Computed values

formula; space group; case; functional; result; measured
AuScS2; R-3m, No. 166; -; r2SCAN+rVV10; magnetic moment 0.00 μ_B/atom; -
In3P2SCl; Pmn21; -; r2SCAN+rVV10; "energy separation to the next band at the valence band maximum 0.28 eV; minimum energy separation to the next conduction band for states near the CBM 0.73 eV; minimum VB1–VB2 splitting over states near the VBM 0.19 eV; average in-plane me* 0.17 m_e"; -
Nd2Sb3Te; P4mm; -; r2SCAN+rVV10; ΔEf -1.10 eV atom⁻¹; -
orthorhombic SiSe2; Ibam; -; mBJ; theoretical Eg^dir − Eg (mBJ) 0.20 eV; -
Ba2PdH6; Fmmm, No. 69; -; DFT-r2SCAN; ΔEf -0.53 eV atom⁻¹; -
In2S3; Pbcn; -; a learned potential, at 300 K with vibrations, on a structure that the potential relaxed and DFT didn't; MLIP atomic volume at 300 K with phonon contributions 21.13 A^3/atom; In2S3 (R-3c): volume 21.83 Å³/atom (diffraction)
InZrCl4F; C2/m; -; DFT-HSE06; theoretical direct band gap 3.72 eV; -
Li2CoIO6; P-1, No. 2; -; r2SCAN+U; volume per atom 9.9 A^3/atom; -
Na2LiAlF6; Pnma, No. 62; -; r2SCAN+rVV10; ΔEf -3.42 eV atom⁻¹; -
MgPt4In4; R-3m, No. 166; -; DFT-r2SCAN; "D_calc 12.50 g/cm^3; energy relative to the most stable decomposition products 51 meV per atom; cohesive energy per atom 4.41 eV atom⁻¹; DOS at the Fermi level 0.37 per eV per atom"; -
Ta4PTe4; Pmmn, No. 59; -; r2SCAN+rVV10; volume per atom 24.7 A^3/atom; -
alpha-quartz BeF2; P3121, No. 152; -; HSE06, on the structure from r2SCAN+rVV10; high-frequency dielectric constant (HSE06) 1.80; -
BaPbAl4O8; Imm2, No. 44; -; DFT-HSE06; magnetic moment 0.00 μ_B/atom; -
NiP2; Pnnm, No. 58; temperature: 300; Boltzmann equation in PET-OMat, on a structure that the potential relaxed and DFT didn't; "direction-averaged lattice thermal conductivity at 300 K from the phonon BTE with a machine-learning interatomic potential 48.84 W m-1 K-1; largest eigenvalue of the κl tensor at 300 K (MLIP + BTE) 50.98 W m-1 K-1; lowest principal lattice thermal conductivity (LTC) at 300 K from a phonon BTE calculation with a machine learning potential (MLP) 45.63 W m-1 K-1; anisotropy factor κ_lat(max)/κ_lat(min) at T = 300 K from the BTE with MLIP force constants 1.12; κL,avg (300 K, isotopically pure, BTE, MLIP) 51.73 W m-1 K-1; mean ratio of phonon linewidth to phonon frequency at 300 K from the Boltzmann equation with MLIP force constants 0.3 %"; -
CaIn3; Pm-3m, No. 221; wavelength: 532, thickness: 10; DFT-r2SCAN; "colour coordinate b* 1; chroma 1; flat-surface solar absorptance 17 %; daylight transmittance at a film thickness of 10 nm 23 %; width of the photon-energy interval showing hyperbolic behaviour 0.00 eV; absolute reflectance anisotropy between polarizations at 532 nm 0 points"; -
BaAu2S8O28; P-1, No. 2; -; r2SCAN+rVV10; magnetic moment 0.00 μ_B/atom; -